Calculated properties

## tetragonal PdCuZnAl [No. 99], neutral V_Zn defect, supercell size: 32 atoms, reference: pure elements
PET-OMAD-S (machine-learned potential) results
E_form: 1.31 eV

## orthorhombic Rh2Sn [No. 62], (001) facet, 8.0 Å slab
GGA-PBEsol results
electron work function: 4.68 eV

## monoclinic Sb2WO6 [No. 12]
GGA-PBEsol results
volume: 13.7 Å3/atom
experiment: Sb2WO6 (P-1): volume = 14.04 Å³/atom (295 K, diffraction)

## monoclinic Al6P5As [No. 5]
GGA-PBEsol results
longitudinal sound velocity vl (polycrystalline): 7.436 km s⁻¹
polycrystalline shear wave velocity: 4.141 km s⁻¹
Debye temperature from elastic wave velocities: 498.9 K

## hexagonal Ti3Ir2In3 [No. 189], Mo_Ti defect, substituted fraction x = 1/9
SOGGA results
average DOS within approximately ±0.4 eV of the Fermi level: 0.544 states/eV per atom

## trigonal HgZn3Se4 [No. 156], (11-20) facet, 4.1 Å slab
HISS results
E_vac − E_VBM: 6.79 eV

## orthorhombic MgO [No. 72], N_O defect (site 1 of 3), substituted fraction x = 1/24
HSE results
remark: doubtful
calculated largest gap near EF: 2.554 eV
experiment: undoped MgO (magnesia, Fm-3m): band gap = 7.8 eV

## Cr3N2 [C2/m], P substituting for N (site 2 of 3), 1 in 18
MS0 results
remark: doubtful: it includes the strain energy of another functional's geometry
substitution energy: -4.79 eV